## GeS₄Se₄Sn₂Ti [C2]
PET-OMAD-S (machine-learned potential) results
formation enthalpy: -0.44 eV per atom

## AgAu₄Fe₅ [Imma]
PBE results
largest local magnetic moment (spin contribution): 2.940 μB

## La₂O₆RuTi [P4/mmm]
LDA results
DOS within ~0.2 eV of E_F: 0.293 states/eV per atom

## t-HfO₂, (001) biaxial strain, ε_∥ = +3%, ε_⊥ = 0
PBEsol results
remark: without LO-TO splitting
highest-frequency Γ mode without LO–TO splitting: 630 1/cm
measured: unstrained HfO2 (P21/c): highest zone-centre phonon 773 cm⁻¹ (Raman scattering)

## matlockite (ClFPb) [P4/nmm], uniaxial [001] strain of -3%
GLLB-SC results
calculated minimum direct energy gap: 5.980 eV
measured: unstrained ClFPb (P4/nmm): band gap 5.2 eV (single crystal, reflection spectroscopy)

## HfSnSe4 [Cmmm]
PBEsol results
DOS within ~0.2 eV of E_F: 0.184 states/eV per atom

## NiSc₆Te₂ [P6̄2m]
LDA results
DOS within ~0.2 eV of E_F: 1.287 states/eV per atom

## Ag₃Br₂I [P3̄m1]
MACE-MPA-0 (machine-learned potential) results
polycrystalline shear modulus in the Voigt-Reuss-Hill approximation: 8.60 GPa
Young's modulus (Voigt–Reuss–Hill average): 24.01 GPa
elastic constant C11: 50.78 GPa
elastic constant C12: 33.24 GPa
elastic constant C13: 32.76 GPa
elastic constant C33: 48.45 GPa

## CdGe₂O₇Sn [C2], uniaxial [100] strain of +2%, laterally clamped
r2SCAN results
directional harmonic mean hole mass ⟨1/m_h*⟩⁻¹: 2.466 mₑ
E_strain: 3.091 meV atom⁻¹
uniaxial stress (tension positive): 4.273 GPa

## L12 NbRu₃ [Pm3̄m], under biaxial strain of -1.6% in the (001) plane
CHGNet 0.3.0 (machine-learned potential) results
E_strain: 0.699 meV atom⁻¹
⟨σ_∥⟩ (tension positive): -0.965 GPa

## As₂NiSe₆ [P3̄1m]
PBE results
DOS within ~0.2 eV of E_F: 0.798 states/eV per atom

## ScGaO3 [R3c]
PET-OMAD-S (machine-learned potential) results
cell volume per atom: 10.6 Å3/atom

## CsCl-type CuZr
r2SCAN results
formation enthalpy: -0.12 eV per atom

## B1 AsY
PBE results
remark: doubtful
unscreened plasma energy averaged over polarisation directions: 2.302 eV
orientation-averaged ρλ product: 63.34 10⁻¹⁶ Ω m²

## CoNi₄Si₁₀ [Immm], under biaxial strain of -1.2% in the (001) plane
LDA results
DOS within ~0.4 eV of E_F: 0.216 states/eV per atom

## BiCsO₃ [Pm3̄m]
PBEsol results
lattice constant a: 4.342 Å
density: 7.908 g/cm^3
mean distance to the closest neighbouring atom: 2.351 Å

## Si2GeN4 [P21/m], +1.2% shear strain between [100] and [010]
PBE results
mean distance to the closest neighbouring atom: 1.758 Å
shortest N–neighbor distance in the first coordination shell: 1.741 Å
maximum distance from N to its first-shell neighbors: 1.866 Å

## Cl₆GaLiPd [P3̄1c]
WC results
DOS within ~0.4 eV of E_F: 0.507 states/eV per atom

## CoIrO₆Sr₃ [R3̄c], under biaxial strain of +4.5% in the (0001) plane
PBEsol results
perpendicular strain ε_⊥ along the (0001) normal: -2.343 %

## MoO₁₂W₃ [P4/mmm], under biaxial strain of -1.2% in the (110) plane
r2SCAN results
lattice constant a: 7.599 Å
length of lattice vector c: 3.759 Å
density: 6.423 g/cm^3
mean distance to the closest neighbouring atom: 1.888 Å
shortest W–neighbor distance in the first coordination shell: 1.879 Å
maximum distance from W to its first-shell neighbors: 1.905 Å

## RbRu4O8 [I4/m], +3.6% biaxial strain in the (001) plane
PBEsol results
lattice constant a: 10.22 Å
length of lattice vector c: 3.088 Å
density: 6.357 g/cm^3
mean distance to the closest neighbouring atom: 2.059 Å
shortest Ru–neighbor distance in the first coordination shell: 1.948 Å
maximum distance from Ru to its first-shell neighbors: 2.040 Å

## BaCaO₆Ti₂ [P4/mmm], P4/mmm configuration, 33% heteroatomic pairs
PBEsol+U results
remark: doubtful: it includes the strain energy of another functional's geometry
energy difference ΔE with respect to the Fm3̄m ordered configuration: -15.84 meV atom⁻¹

## Au₃Ba₂O₈Sb₃ [R32]
PBE results
density: 8.467 g/cm^3
mean distance to the closest neighbouring atom: 2.268 Å
lattice constant a: 9.068 Å
length of lattice vector c: 11.23 Å
average of the 4 shortest interatomic distances from the Sb site: 2.243 Å

## CSi [P6̄m2]
PBE results
cell volume per atom: 9.1 Å3/atom
measured: CSi (24-layer polytype, R3m): volume 10.37 Å³/atom (diffraction)

## PtNiGeSi [P21/m], -1.5% uniaxial strain along [010]
PET-MAD-S 1.6 (machine-learned potential) results
E_strain: 1.031 meV atom⁻¹
uniaxial stress (tension positive): -1.568 GPa

## MgO₂Sn [P4mm], P = 4 GPa
PBE+D3(BJ) results
volume change: -11.99 %

## AuLiSb [P4/nmm], under biaxial strain of -3% in the (100) plane
LDA results
DOS within ~0.2 eV of E_F: 0.487 states/eV per atom

## CNTa₄ [P31m]
PBEsol results
cell volume per atom: 13.3 Å3/atom

## LiSbSe₂, two-dimensional (2D) nanosheet, under an in-plane biaxial strain of +2%
PBEsol results
lowest zone-center optical phonon frequency (negative if imaginary): -74.00 1/cm

## GeSi [R3̄m]
r2SCAN results
bulk modulus B_0: 85 GPa

## InNaS [P4/mmm]
PBE results
density: 3.365 g/cm^3
mean distance to the closest neighbouring atom: 2.710 Å
lattice constant a: 3.968 Å
length of lattice vector c: 5.324 Å
average of the 6 shortest interatomic distances from the S site: 2.758 Å

## Ge₃Si [P6̄m2], uniaxial [0001] strain of -1.5%
r2SCAN results
remark: without LO-TO splitting
highest-frequency Γ mode without LO–TO splitting: 418 1/cm